Computed values

α-USi2 by r2SCAN -> E_f -0.27 eV per atom; vs experimental value: formation enthalpy = -131 kJ/mol (direct-reaction calorimetry)
CuCoCaGe2 (#119) by BEEF-vdW -> density of states N(E) averaged over approximately E_F ± 0.4 eV 0.661 states/eV per atom, spin polarization around the Fermi energy -15.07 %, maximum local spin moment 0.554 μB
AlZn2Rh3 (#65), (0 1 0) surface, 18.9 Å slab by EV93 -> work function φ 4.25 eV
ordered Nb0.5Ta1.5C (#12) by LDA (remark: doubtful: it includes the strain energy of another functional's geometry) -> E_f -0.60 eV per atom